Benchmark for C8O4Se2 (Pnnm)

Volume
- calculated, r2SCAN+rVV10: 14.51 Å³/atom
- calculated, r2SCAN+D3(BJ): 14.82 Å³/atom
- calculated, rVV10: 14.74 Å³/atom
- calculated, r2SCAN+D4: 14.84 Å³/atom
- expt.: 15.39 Å³/atom (diffraction)